Computed values

Ba3VO5 (I4/mcm), neutral Ba interstitial, 36-atom cell / PBE0 (remark: doubtful) / calculated maximum bandgap in the neighbourhood of the Fermi energy: 2.530 eV / calculated HOMO-LUMO energy gap ΔEHL: 2.530 eV
AgCuInGaSe4 (I-4), Tl substituting for In, 1 in 4 / HSE06 / calculated maximum bandgap in the neighbourhood of the Fermi energy: 0.755 eV / calculated HOMO-LUMO energy gap ΔEHL: 0.755 eV
KAgF₄ (I4/mcm), neutral Ag self-interstitial, 24-atom cell / DD-r²SCANH (remark: doubtful) / calculated maximum bandgap in the neighbourhood of the Fermi energy: 2.573 eV
Cd4Hg2S3Se3 (Pmm2), P substituting for Se (site 1 of 3), 1 in 6 / TASK / calculated maximum bandgap in the neighbourhood of the Fermi energy: 1.239 eV / calculated HOMO-LUMO energy gap ΔEHL: 0.000 eV
γ-Mg₂GeO₄ / r²SCAN+D3(BJ)-ATM / calculated maximum bandgap in the neighbourhood of the Fermi energy: 4.183 eV / calculated HOMO-LUMO energy gap ΔEHL: 4.183 eV [measured: Mg2GeO4 (spinel, Fd-3m): optical gap = 5.1 eV (film, spectroscopic ellipsometry)]
Ag₂SiTe₃ (Cm), Ag-site Hg, 1 in 12 / HSE06 / calculated maximum bandgap in the neighbourhood of the Fermi energy: 0.787 eV / calculated HOMO-LUMO energy gap ΔEHL: 0.000 eV
Ba2CaAl2P4 (P-1), Lu substituting for Ca, 1 in 4 / r²SCAN+SOC / calculated maximum bandgap in the neighbourhood of the Fermi energy: 0.538 eV / calculated HOMO-LUMO energy gap ΔEHL: 0.000 eV
In₂Ga₄PAs₅ (Cm), neutral As vacancy (site 2 of 5), 36-atom cell / HSE06 / calculated maximum bandgap in the neighbourhood of the Fermi energy: 0.703 eV / calculated HOMO-LUMO energy gap ΔEHL: 0.000 eV
Al₅P₄As (Cm), neutral F interstitial defect, 50-atom cell / HSE06 / calculated maximum bandgap in the neighbourhood of the Fermi energy: 2.100 eV / calculated HOMO-LUMO energy gap ΔEHL: 0.000 eV
Na₆Ca₃Ge₃SeBr₁₇ (P1) / PBEsol+D3(BJ) / calculated maximum bandgap in the neighbourhood of the Fermi energy: 2.655 eV / calculated HOMO-LUMO energy gap ΔEHL: 0.240 eV
Bi₂MoO₆ (P4₂/mnm), Bi-site Sb, 1 in 8 / HSE06 / calculated maximum bandgap in the neighbourhood of the Fermi energy: 1.814 eV / calculated HOMO-LUMO energy gap ΔEHL: 1.814 eV [measured: undoped Bi2MoO6 (orthorhombic, Pca21): band gap = 2.74 eV (powder, UV-vis diffuse reflectance)]
WMo3S3Se5 (P1) / GFN1-xTB (tight binding) (remark: doubtful: it relaxed to a cell whose proportions differ from the given one's by over 8%) / calculated maximum bandgap in the neighbourhood of the Fermi energy: 1.200 eV / calculated HOMO-LUMO energy gap ΔEHL: 1.200 eV
Zn2NBr (Pna21) / DD-RSH-CAM / calculated maximum bandgap in the neighbourhood of the Fermi energy: 4.070 eV / calculated HOMO-LUMO energy gap ΔEHL: 4.070 eV [measured: band gap = 3.28 eV]
In2Ga2Al3N7 (R3m), neutral Al vacancy (site 1 of 3), 42-atom cell / r²SCANh / calculated maximum bandgap in the neighbourhood of the Fermi energy: 0.446 eV / calculated HOMO-LUMO energy gap ΔEHL: 0.446 eV / total spin magnetic moment of the cell: 3 μ_B / largest single-site spin moment (m_max): 0.608 μ_B
Y₂VO₅ (C2/c), vanadium-site Sb, 1 in 4 / HSE06 (remark: doubtful) / calculated maximum bandgap in the neighbourhood of the Fermi energy: 2.405 eV
Na₃Mg₂BiO₆ (C2/m), Na-site Cd (site 1 of 2), 1 in 12 / PBEsol / calculated maximum bandgap in the neighbourhood of the Fermi energy: 2.015 eV / calculated HOMO-LUMO energy gap ΔEHL: 0.000 eV
Cs₂LaLuS₄ (P3̄m1), neutral H interstitial defect, 32-atom cell / HSE06 / calculated maximum bandgap in the neighbourhood of the Fermi energy: 1.542 eV / calculated HOMO-LUMO energy gap ΔEHL: 0.620 eV / total spin magnetic moment of the cell: 1 μ_B / largest single-site spin moment (m_max): 0.154 μ_B
Ba₂OsH₆ (Fm3̄m), neutral Os vacancy, 36-atom cell / LDA / calculated maximum bandgap in the neighbourhood of the Fermi energy: 1.868 eV / calculated HOMO-LUMO energy gap ΔEHL: 0.000 eV
NaMgSb (P4/nmm) / revPBE0 / calculated maximum bandgap in the neighbourhood of the Fermi energy: 2.314 eV / calculated HOMO-LUMO energy gap ΔEHL: 2.314 eV
MgGeP₂ (I4̄2d) / PBEsol / calculated maximum bandgap in the neighbourhood of the Fermi energy: 1.282 eV / calculated HOMO-LUMO energy gap ΔEHL: 1.282 eV [measured: MgGeP2 (sphalerite, F-43m): band gap = 2.0 eV]
In₄P₂AsSb (P4̄m2) / HSE06 / calculated maximum bandgap in the neighbourhood of the Fermi energy: 0.500 eV / calculated HOMO-LUMO energy gap ΔEHL: 0.500 eV
HfTi5N4O6 (Cm), Si substituting for N (site 1 of 4), 1 in 12 / r²SCAN+D3(BJ)-ATM / calculated maximum bandgap in the neighbourhood of the Fermi energy: 0.977 eV / calculated HOMO-LUMO energy gap ΔEHL: 0.693 eV
WMo₄S₄Se₆, Se-site Sb (site 1 of 6) in a sheet, 1 in 12 / HSE06 (remark: doubtful: a hybrid seldom loses a moment, so this one has probably kept a false state from its start) / calculated maximum bandgap in the neighbourhood of the Fermi energy: 1.731 eV / calculated HOMO-LUMO energy gap ΔEHL: 0.000 eV / total spin magnetic moment of the cell: 0.000 μ_B / largest single-site spin moment (m_max): 0.000 μ_B
Pb7SeTe6 (I4/mmm) / M05 / calculated maximum bandgap in the neighbourhood of the Fermi energy: 1.590 eV / calculated HOMO-LUMO energy gap ΔEHL: 1.590 eV